First-principles data

We ran DFT-LDA on WSe<sub>2</sub> (tungsten(IV) selenide) (#187) (pressure: 0.5 GPa) and found that its hole conductivity effective mass (directional harmonic mean) is 0.854 m_0. When WSe2 (1H monolayer, P63/mmc) is measured, the hole mass is 0.4 m_e (monolayer, doped, scanning SET compressibility). When TaMo<sub>2</sub> (#227) is calculated with MACE-MPA-0 (machine-learned potential), the frequency of the lowest Γ-point optical mode (negative values denote imaginary frequencies) is 104.9 cm⁻¹. When Pt<sub>3</sub>ZnSb<sub>2</sub> (#63) (at the lattice parameters of Pt<sub>3</sub>BiSb<sub>2</sub>) is calculated with r2SCAN+rVV10+SOC, the mean density of states in a window of roughly ±0.4 eV centred on E<sub>F</sub> is 0.406 states/eV per atom. When La2ScInO6 (P21/c) (at 3 GPa) is calculated with evGW0@r2SCAN, the theoretical bandgap energy is 5.9 eV. We ran MACE-MPA-0 (machine-learned potential) on Lu<sub>3</sub>O<sub>4</sub>Br (#123) and found that its formation energy per atom is -3.4 eV atom⁻¹. We ran GGA-PBEsol on Fe<sub>5</sub>RhPt<sub>2</sub> (#139) ((001) plane strained biaxially by +1%) and found that its mean density of states in a window of roughly ±0.2 eV centred on E<sub>F</sub> is 1.195 states/eV per atom, its spin polarization near E<sub>F</sub> is -23.14 %, its maximum site-projected spin moment is 2.744 Bohr magnetons, its MCA energy (positive for easy-axis anisotropy) is 1.084 meV/atom, its volumetric magnetocrystalline anisotropy K<sub>mc</sub> (positive for easy axis, negative for easy plane) is 13.59 MJ/m³ and its orbital magnetic moment of the most magnetic element is 0.078 Bohr magnetons. We ran HSE on CaV<sub>2</sub>O<sub>2</sub>F<sub>8</sub> (#12) (pressure: 1 GPa) and found that its theoretical lowest direct bandgap is 5.060 eV. We ran MVS on CsKCa<sub>2</sub>P<sub>2</sub> (#99) and found that its theoretical bandgap energy is 2.4 eV.